Computed values

AlGa$_{6}$N$_{7}$ (C2/m); PBE; computed smallest direct gap 0.933 eV
BaSrZrTiO6 (P42/mmc); rigid-ion Morse (force field); transverse speed of sound in a polycrystal 3.958 km/s; elastic Debye temperature 552.2 K
AlGaSb$_{2}$ (P3m1); PBE (remark: doubtful: the gap is so narrow that the bands may be inverted); electron effective mass 0.02 electron masses
Ge$_{3}$Si (P$\bar{6}$m2), +1% uniaxial strain parallel to [0001]; PBE0; computed band gap 1.47 eV
ReMgSr$_{2}$Se$_{6}$ (Fm$\bar{3}$m); WC; computed band gap 0.00 eV
TiZrN$_{2}$ (R$\bar{3}$m), (0001) biaxial strain, ε = +2%; PBE; density of states within about 0.2 eV of the Fermi level 0.390 states/eV per atom
TiNbSr$_{2}$O$_{6}$ (P4/mmm), sheared by +2.25% between the [110] and [001] axes; PBE; density of states within about 0.2 eV of the Fermi level 0.204 states/eV per atom; energy relative to the unstrained cell 1.694 meV/atom; shear stress 1.884 GPa
CoF2 (P42/mnm), +1.6% biaxial strain in the (001) plane; PBEsol; lowest optical phonon at the zone centre (negative if imaginary) 85.60 cm⁻¹
zirconium titanate (I$\bar{4}$m2), uniaxially strained by +1% along [110], zero transverse strain; SevenNet-l3i5 (machine-learned potential); energy relative to the unstrained cell 1.006 meV/atom; uniaxial stress, positive in tension 2.410 GPa
NbVC$_{2}$ (P$\bar{6}$m2); rSCAN (remark: doubtful: it includes the strain energy of another functional's geometry); formation energy -0.49 eV per atom
tungsten mononitride (P6$_{3}$mc); PBEsol; density of states within about 0.2 eV of the Fermi level 0.660 states/eV per atom; mean Fermi velocity 4.059 10⁵ m/s
Pd$_{2}$SiGe (P2$_{1}$); PBEsol (remark: doubtful: it relaxed to a cell whose proportions differ from the given one's by over 8%); density of states within about 0.2 eV of the Fermi level 0.299 states/eV per atom
Al$_{3}$YN$_{4}$ (Pm$\bar{3}$m); WC; electron effective mass 0.33 electron masses
tetragonal cuprous iodide, -1% uniaxial strain parallel to [110]; PET-OMAD-S+D3(BJ) (machine-learned potential); lowest optical phonon at the zone centre (negative if imaginary) 29.23 cm⁻¹
PdCdO$_{2}$ (P4/mmm); PBE (remark: without LO-TO splitting); highest zone-center phonon 563 cm⁻¹
Al$_{2}$YScO$_{6}$ (R32); PBEsol; computed smallest direct gap 4.070 eV
B2 NiMn (Pm-3m); WC (remark: doubtful); mean Fermi velocity 3.309 10⁵ m/s
Al$_{2}$GaBN$_{4}$ (Cm); HSE06@PBE; computed band gap 4.20 eV
VTiP$_{2}$ (Imm2), (010) biaxial strain, ε = +2.4%; LDA (remark: doubtful: the smearing may have much effect on the result); density of states within about 0.2 eV of the Fermi level 0.979 states/eV per atom; mean Fermi velocity 1.751 10⁵ m/s; largest spin moment on one atom 0.000 μB
PbCdTe2 (C2/m); PBE (remark: without LO-TO splitting); highest zone-center phonon 118 cm⁻¹
AlCu$_{6}$Ir (R$\bar{3}$m), (0001) biaxial strain, ε = -1%; MACE-MPA-0 (machine-learned potential); volume 12.5 Å³ per atom
FeLi$_{2}$Se$_{3}$ (C2/m); PBEsol; mean distance from the Se site to its 6 nearest neighbours 2.601 Å
zinc-blende ZnS; SevenNet-l3i5 (machine-learned potential); volume 20.2 Å³ per atom; vs observed: volume 19.78 Å³/atom (diffraction)
Ba3HfO5 (I4/mcm); HSEsol; computed smallest direct gap 3.835 eV